Simulation summary

HSEsol run on PtTe2 (P-3m1) finished: calculated band gap E_g = 0.00 eV; vs observed: PtTe2 (layered 1T, P-3m1): band gap = 0.5 eV (monolayer, scanning tunneling spectroscopy)
HSE06 run on tetragonal MoNa2OBr5 (I4mm, no. 107) (remark: not the ground state; without LO-TO splitting) finished: top zone-centre optical mode = 1034 cm^-1
r2SCAN run on LaInOTe2 (Pca21), on the lattice of LaGaOTe2 finished: calculated band gap E_g = 0.37 eV
HSE06 run on rhombohedral RhKSe2 (R-3m, no. 166) finished: bulk modulus B = 59 GPa
PBEsol run on cubic SnMoNb6 (Pm-3, no. 200) finished: wavenumber of the lowest-lying optical phonon at the Brillouin zone centre (negative if imaginary) = 115.5 cm^-1, dimensionless electron–phonon coupling λ_el-ph = 0.462, electron mean free path at 300 K = 3.413 nm
r2SCAN run on monoclinic InBiNa2Te4 (P2/m, no. 10) finished: average distance from the Te site to its 6 nearest neighbors = 3.171 Å
HSE06 run on orthorhombic MgCa4Te5 (Immm, no. 71) finished: E_f = -1.65 eV per atom
HSE06 run on Ta2WNi (P4/mmm) (remark: without LO-TO splitting) finished: top zone-centre optical mode = 213 cm^-1
HSE06 run on monoclinic Ag2Ru4WTa (C2/m, no. 12), lattice parameters set to TaWRu4Ir2 values finished: DOS within ~0.2 eV of E_F = 0.460 states/eV per atom
PET-MAD-S 1.6+D3(BJ) (machine-learned potential) run on orthorhombic LuYLiF7 (Amm2, no. 38) (remark: without LO-TO splitting) finished: top zone-centre optical mode = 538 cm^-1
PBEsol run on trigonal Al4In2P3Sb3 (P3m1, no. 156), (11-20) biaxial strain, ε = -2% finished: wavenumber of the lowest-lying optical phonon at the Brillouin zone centre (negative if imaginary) = 23.16 cm^-1
PET-OMAD-S (machine-learned potential) run on monoclinic RbSbO2 (C2/c, no. 15) finished: volume per atom = 20.8 Å3/atom
PBEsol+U run on NiSiO3 (R-3) finished: net spin moment = 0.40 μB per atom
SevenNet-0 (machine-learned potential) run on rhombohedral AlGa5P2As4 (R3, no. 146), ε = +3.6% along [1-100], all other strain components zero finished: ΔE vs. the undeformed cell = 9.520 meV/atom, uniaxial stress σ (positive in tension) = 3.632 GPa
MS1 run on tetragonal ordered CdSe0.5Te0.5 (I-42d, no. 122), under an applied pressure of 0.5 GPa finished: volume per atom = 31.7 Å3/atom
WC run on cubic CrV (Pm-3m, no. 221), lattice parameters set to VMo values finished: calculated band gap E_g = 0.00 eV
r2SCAN+SOC run on Zr2SnN (P63/mmc) finished: DOS within ~0.2 eV of E_F = 0.422 states/eV per atom
HSE06 run on L10 MnPt, -0.8% [001] uniaxial strain finished: calculated band gap E_g = 0.00 eV; vs observed: unstrained MnPt (P4/mmm): band gap = 0 eV (metallic, no gap)
LDA run on orthorhombic Ga4In2PAs5 (Pmm2, no. 25), -3.6% [001] uniaxial strain finished: ΔE vs. the undeformed cell = 6.732 meV/atom, uniaxial stress σ (positive in tension) = -2.440 GPa
PBEsol run on monoclinic InBi2SbSe6 (Pm, no. 6) finished: polycrystalline shear modulus in the Voigt-Reuss-Hill approximation = 13.30 GPa, isotropic Young's modulus in the Voigt–Reuss–Hill (VRH) scheme = 34.75 GPa, highest Gamma-point phonon wavenumber of the calculated cell = 198.4 cm^-1, ΔH_mix relative to BiSbSe3 (P21/m) and BiInSe3 (P21/m) = 5.584 meV/atom, Poisson's ratio (Voigt–Reuss–Hill average) = 0.306, v_L (polycrystal) = 2.689 km s⁻¹
HSE06 run on tetragonal NbTi2Si2 (P4/mbm, no. 127), ε = +3% along [110], all other strain components zero finished: wavenumber of the lowest-lying optical phonon at the Brillouin zone centre (negative if imaginary) = 123.0 cm^-1
LDA run on Lu2O2Te (P-3m1) finished: calculated band gap E_g = 0.18 eV
WC run on fluorite-type iron disilicide, +3.6% biaxial strain parallel to (001), zero out-of-plane strain finished: DOS within ~0.2 eV of E_F = 0.941 states/eV per atom, mean magnitude of the group velocity on the Fermi surface = 3.818 10⁵ m/s, ΔE vs. the undeformed cell = 36.10 meV/atom, mean biaxial stress (tension positive) = 11.65 GPa
PBEsol run on monoclinic CsI2 (C2/m, no. 12), under +2.25% shear between [010] and [100] finished: ΔE vs. the undeformed cell = 0.195 meV/atom, σ_shear = 0.053 GPa
HSE06 run on LiTlGeF6 (P312) finished: volume per atom = 15.9 Å3/atom
DD-RSH-CAM run on rhombohedral AuBa2P (R-3m, no. 166) finished: calculated lowest direct band-gap energy E_dir = 1.229 eV
HSE06 run on monoclinic Ni2BaAs2 (C2/m, no. 12) finished: calculated band gap E_g = 0.00 eV; vs observed: band gap = 0 eV (a metal, no gap)
HSE06 run on FeRh2In (P4/mmm), at 3 GPa finished: net spin moment = 1.28 μB per atom
MS1 run on WIn2BiO8 (Cmmm) finished: DOS within ~0.4 eV of E_F = 0.106 states/eV per atom
PET-MAD-S 1.6 (machine-learned potential) run on hexagonal Hg2MgSe3 (P63mc, no. 186) (remark: without LO-TO splitting) finished: top zone-centre optical mode = 299 cm^-1
PBEsol run on AgZn2AlSO3 (Cm) finished: direction-averaged hole mass m_h (harmonic mean) = 2.427 m_0, polycrystalline shear modulus in the Voigt-Reuss-Hill approximation = 28.18 GPa, isotropic Young's modulus in the Voigt–Reuss–Hill (VRH) scheme = 78.02 GPa, highest Gamma-point phonon wavenumber of the calculated cell = 709.3 cm^-1, ΔH_mix relative to AgZn2AlS4 (I-42m) and AgZn2AlO4 (I-42m) = 28.02 meV/atom, Poisson's ratio (Voigt–Reuss–Hill average) = 0.384
N12 run on Ir6Zn3ZrAl2 (Immm) finished: E_f = -0.65 eV per atom